Calculated properties

Formula & Space group & Case & Method & Remark & Result & experiment \\
\hline
GaN & - & calcium incorporated on the gallium sublattice, 1 out of 18 & GAM & - & computed width of the largest electronic gap close to E$_{F}$ 1.585 eV; computed E$_{LUMO}$ − E$_{HOMO}$ 0.000 eV & undoped GaN (P63mc): band gap 3.39 eV (300 K) \\
orthorhombic Ca$_{2}$O$_{4}$Sn & Pbam, #55 & - & optB86b-vdW & - & computed width of the largest electronic gap close to E$_{F}$ 2.928 eV; computed E$_{LUMO}$ − E$_{HOMO}$ 2.928 eV & band gap 5.05 eV \\
ZrTiSe2Te2 & - & neutral Ti-on-Te antisite in a sheet, 36-atom cell & HSE12 & doubtful & computed width of the largest electronic gap close to E$_{F}$ 0.343 eV & - \\
beta-As$_{2}$Te$_{3}$ & - & sodium incorporated on the arsenic sublattice, 1 out of 14 & HISS & - & computed width of the largest electronic gap close to E$_{F}$ 0.971 eV; computed E$_{LUMO}$ − E$_{HOMO}$ 0.037 eV & undoped As2Te3 (C2/m): band gap 1.0 eV (298 K) \\
CdC2O4 & P21/c & Si substituting for C, 1 in 8 & LDA & - & computed width of the largest electronic gap close to E$_{F}$ 2.708 eV; computed E$_{LUMO}$ − E$_{HOMO}$ 2.708 eV & - \\
monoclinic La$_{2}$O$_{7}$Ti$_{2}$ & C2/m, #12 & neutral titanium-site vacancy, simulation box of 33 atoms & r2SCAN+rVV10 & - & computed width of the largest electronic gap close to E$_{F}$ 2.425 eV; computed E$_{LUMO}$ − E$_{HOMO}$ 2.425 eV & undoped La2O7Ti2 (monoclinic perovskite, P21): band gap 3.8 eV \\
orthorhombic CdHgTe$_{4}$Zn$_{2}$ & Amm2, #38 & neutral cadmium-site vacancy, simulation box of 32 atoms & DD-RSH-CAM & doubtful: a hybrid seldom loses a moment, so this one has probably kept a false state from its start & computed width of the largest electronic gap close to E$_{F}$ 1.087 eV; computed E$_{LUMO}$ − E$_{HOMO}$ 0.000 eV; total spin magnetic moment of the cell 0.000 Bohr magnetons; maximum local spin moment 0.000 Bohr magnetons & - \\
orthorhombic BaGa$_{2}$Se$_{4}$ & Cccm, #66 & phosphorus incorporated on the selenium sublattice (site 1 of 2), 1 out of 16 & r²SCAN & - & computed width of the largest electronic gap close to E$_{F}$ 1.097 eV; computed E$_{LUMO}$ − E$_{HOMO}$ 0.452 eV & - \\
orthorhombic ordered Cd$_{0.5}$Zn$_{0.5}$S & Pmm2, #25 & neutral cadmium-site vacancy (site 1 of 2), simulation box of 24 atoms & PBEsol+D3(BJ) & doubtful: the moment doesn't fit the electron count, so bands are partly filled on this k-mesh & computed width of the largest electronic gap close to E$_{F}$ 1.503 eV; computed E$_{LUMO}$ − E$_{HOMO}$ 0.000 eV & - \\
monoclinic Ba$_{2}$Bi$_{2}$O$_{2}$Se$_{3}$ & C2/m, #12 & tin incorporated on the bismuth sublattice, 1 out of 6 & r²SCAN & - & computed width of the largest electronic gap close to E$_{F}$ 0.850 eV; computed E$_{LUMO}$ − E$_{HOMO}$ 0.064 eV & - \\
tetragonal O$_{3}$SrTi & - & iridium incorporated on the titanium sublattice, 1 out of 8 & r²SCAN & - & computed width of the largest electronic gap close to E$_{F}$ 0.949 eV; computed E$_{LUMO}$ − E$_{HOMO}$ 0.000 eV & undoped O3SrTi (perovskite, I4/mcm): band gap 3.26 eV (single crystal, 3 K, optical absorption) \\
SiO2 & Ibam & Ge substituting for Si (site 1 of 2), 1 in 18 & B1WC & - & computed width of the largest electronic gap close to E$_{F}$ 7.172 eV; computed E$_{LUMO}$ − E$_{HOMO}$ 7.172 eV & undoped SiO2 (amorphous, fused silica): band gap 9.0 eV (298 K) \\
CdTiO3 & Pmc21 & Al substituting for Cd (site 1 of 2), 1 in 8 & HSE06 & - & computed width of the largest electronic gap close to E$_{F}$ 3.514 eV; computed E$_{LUMO}$ − E$_{HOMO}$ 0.000 eV & undoped CdTiO3 (phase not stated): band gap 2.8 eV \\
orthorhombic AlO$_{3}$Y & Pnma, #62 & molybdenum incorporated on the aluminum sublattice, 1 out of 8 & HSE06 & - & computed width of the largest electronic gap close to E$_{F}$ 3.312 eV; computed E$_{LUMO}$ − E$_{HOMO}$ 3.312 eV; total spin magnetic moment of the cell 3 Bohr magnetons & - \\
tetragonal ordered Hg$_{0.8}$Zn$_{0.2}$Se & I-4m2, #119 & cadmium incorporated on the zinc sublattice, 1 out of 5 & HISS & - & computed width of the largest electronic gap close to E$_{F}$ 0.514 eV; computed E$_{LUMO}$ − E$_{HOMO}$ 0.514 eV & - \\
BaSrCu2S2F2 & P4mm & - & RS-DDH & - & computed width of the largest electronic gap close to E$_{F}$ 3.148 eV; computed E$_{LUMO}$ − E$_{HOMO}$ 3.148 eV & - \\
TiSn3SSe7 & P3m1 & - & HSE06 & - & computed width of the largest electronic gap close to E$_{F}$ 0.766 eV; computed E$_{LUMO}$ − E$_{HOMO}$ 0.766 eV & - \\
monoclinic O$_{6}$PbSr$_{2}$Zr & P2$_{1}$/c, #14 & - & vdW-DF3-opt1 & - & computed width of the largest electronic gap close to E$_{F}$ 2.316 eV; computed E$_{LUMO}$ − E$_{HOMO}$ 2.316 eV & - \\
monoclinic GdO$_{4}$Ta & P2/c, #13 & - & HISS & - & computed width of the largest electronic gap close to E$_{F}$ 6.604 eV; computed E$_{LUMO}$ − E$_{HOMO}$ 6.604 eV; maximum local spin moment 6.936 Bohr magnetons & - \\
1T-S$_{2}$Ti & - & - & HSE06+D3(BJ) & - & computed width of the largest electronic gap close to E$_{F}$ 0.584 eV; computed E$_{LUMO}$ − E$_{HOMO}$ 0.584 eV & band gap 0.3 eV (give or take 0.1, an indirect gap, at an unstated temperature, by angle-resolved photoemission, on a nearly stoichiometric sample) \\
FeF3 & I41/amd & - & HSE12s & - & computed width of the largest electronic gap close to E$_{F}$ 6.228 eV; computed E$_{LUMO}$ − E$_{HOMO}$ 6.228 eV; maximum local spin moment 4.368 Bohr magnetons & FeF3 (Fd-3m): ordered moment 3.32 μB (for Fe, by neutron scattering) \\
trigonal PtS$_{4}$Sn & P3m1, #156 & neutral platinum-site vacancy, simulation box of 24 atoms & PBE0@PBE & doubtful & computed width of the largest electronic gap close to E$_{F}$ 1.885 eV; computed E$_{LUMO}$ − E$_{HOMO}$ 1.885 eV & - \\
Bi3AsS6 & Cmc21 & - & r²SCAN & - & computed width of the largest electronic gap close to E$_{F}$ 1.674 eV; computed E$_{LUMO}$ − E$_{HOMO}$ 1.674 eV & - \\
titanite-type CaGe2O5 & C2/c & - & Hartree-Fock & - & computed width of the largest electronic gap close to E$_{F}$ 13.86 eV; computed E$_{LUMO}$ − E$_{HOMO}$ 13.86 eV & - \\